First-principles data

CuSe [P4_2/mmc] by AM05+U → cell volume per atom 20.7 Å³/atom [experimental value: CuSe (P63/mmc): volume = 19.31 Å³/atom (diffraction)]
ordered Hf0.5Ti0.5N [P3m1], +0.5% uniaxial strain along [1-100] by MACE-MPA-0 (machine-learned potential) → cell volume per atom 10.7 Å³/atom
In2GaP3 [P3m1] by GGA-PBEsol → cell volume per atom 23.6 Å³/atom
InNaO [P4/mmm], +0.5% biaxial strain in the (001) plane by GGA-PBE → cell volume per atom 17.9 Å³/atom
HfZrTi2N4 [Cm], +3% uniaxial strain along [010] by PET-MAD-S 1.6 (machine-learned potential) → cell volume per atom 11.0 Å³/atom
NaCl-type SnSe by RPBE → cell volume per atom 28.8 Å³/atom [experimental value: volume = 27.27 Å³/atom (diffraction)]
NiSi [Pmmn], -3% uniaxial strain along [001] by r²SCAN → cell volume per atom 11.2 Å³/atom [experimental value: unstrained NiSi (Pnma): volume = 12.15 Å³/atom (diffraction)]
HfGeSi2O8 [P3m1] by MACE-MPA-0 (machine-learned potential) → cell volume per atom 21.0 Å³/atom
Mn3AgN [P-4m2], -1.5% biaxial strain in the (001) plane by MACE-MPA-0 (machine-learned potential) (remark: doubtful) → cell volume per atom 12.2 Å³/atom [experimental value: unstrained Mn3AgN (Pm-3m): volume = 12.99 Å³/atom (diffraction)]
Mg2GeSiO6 [Cc], +3.6% uniaxial strain along [010] by r²SCAN → cell volume per atom 11.5 Å³/atom
CuAu-ordered Ga2PAs [P-4m2] by PET-OMat-S (machine-learned potential) → cell volume per atom 22.3 Å³/atom
MnP-type PtGe [Pnma] by GGA-PBE → cell volume per atom 16.9 Å³/atom [experimental value: volume = 16.14 Å³/atom (diffraction)]
SnPbO2 [P4/nmm] by rev-vdW-DF2 → cell volume per atom 19.3 Å³/atom
ordered Al1.5Ga0.5O3 [R3] by GGA-PBE → cell volume per atom 9.1 Å³/atom
ScNbInC [P6_3mc] by r²SCAN → cell volume per atom 16.8 Å³/atom
alpha-Ta by r2SCAN+rVV10 → cell volume per atom 18.0 Å³/atom [experimental value: volume = 18.06 Å³/atom (diffraction)]
LiGa3 [Pm-3m] by r2SCAN+D3(BJ)-ATM → cell volume per atom 15.7 Å³/atom
Sr2ZrTiO6 [Fm-3m] by SevenNet-0 (machine-learned potential) → cell volume per atom 13.5 Å³/atom
FeCo2PdB4 [Pm] by PET-OMat-S (machine-learned potential) → cell volume per atom 8.5 Å³/atom
Nb3W3Al2 [Pmm2] by GGA-PBE → cell volume per atom 16.5 Å³/atom
ordered ZnS0.5Se0.5 [R3m] by MACE-MPA-0 (machine-learned potential) → cell volume per atom 22.0 Å³/atom
WMoN3F3 [Cm], -2.4% biaxial strain in the (100) plane by GGA-PBEsol → cell volume per atom 14.7 Å³/atom
trigonal Te, +2.4% biaxial strain in the (0001) plane by r2SCAN+D3(BJ)-ATM → cell volume per atom 35.9 Å³/atom [experimental value: unstrained Te (P3121): volume = 33.94 Å³/atom (diffraction)]
Sn4S2SeTe [Pm] by DFT-LDA → cell volume per atom 25.7 Å³/atom